First-principles data

Q: What does DFT (LDA) give for D023 ZrAl₃ (space group I4/mmm)?
A: The formation energy is -0.5 eV per atom.
Experimentally, it has a formation enthalpy of -206.4 kJ/mol (D023 tetragonal (tI16), 298 K, solution calorimetry in liquid Al).